At the HSE06 hybrid DFT level, trigonal intermetallic Fe$_{9}$Al$_{2}$In (space group No. 164) shows a total magnetic moment per atom of 2.15 μB per atom.

According to DFT-LDA, HfMgTi2Sb2 (space group I4mm) has a calculated band gap of 0.00 eV.

At the DFT (PBEsol) level, BaAg2GeS3Se (space group P21) (-1% biaxial strain in the (100) plane) shows a volume per atom of 23.7 A^3/atom.

According to r2SCAN meta-GGA, B1 ZnS (relaxed from the rocksalt structure) has a volume per atom of 16.2 A^3/atom. Measurements on ZnS (P63mc) find a volume of 19.81 Å³/atom (diffraction).

At the r2SCAN meta-GGA level, tetragonal intermetallic VPt$_{5}$ (space group No. 123) shows a lowest zone-center optical phonon frequency (negative if imaginary) of 45.88 cm-1.

At the vdW-DF-cx level, hexagonal Ti$_{4}$InN$_{2}$S (space group No. 187) (+2.4% (11$\bar{2}$0) biaxial strain) shows a calculated band gap of 0.00 eV.

According to mBEEF, rhombohedral cadmium mercury sulfide CdHgS$_{2}$ (space group No. 160) (-0.75% (10$\bar{1}$0) biaxial strain) has a calculated band gap of 0.65 eV.

At the rev-vdW-DF2 level, tetragonal intermetallic Au$_{4}$CuBi$_{4}$ (space group No. 121) (at 6 GPa) shows a D(E) averaged from about 0.2 eV below to about 0.2 eV above E$_{F}$ of 0.452 states/eV per atom.

According to DD-RSH-CAM, monoclinic C$_{12}$H$_{12}$S$_{4}$ (space group No. 14) (at 2 GPa) has a calculated direct band gap of 2.949 eV.

At the optB86b-vdW level, trigonal yttrium zirconium nitride Y$_{2}$ZrN$_{3}$ (space group No. 164) (remark: doubtful: it includes the strain energy of another functional's geometry) shows a formation enthalpy of -2.00 eV/atom.

According to DFT (PBEsol), tetragonal sodium mercury gallium sulfide NaHg$_{2}$GaS$_{4}$ (space group No. 121) (+0.75% (001) biaxial strain) has a volume per atom of 24.1 A^3/atom.

At the r2SCAN meta-GGA level, rhombohedral nickel chromium tin oxide NiCr$_{2}$SnO$_{6}$ (space group No. 146) (-1.5% (11$\bar{2}$0) biaxial strain) shows a volume per atom of 10.2 A^3/atom.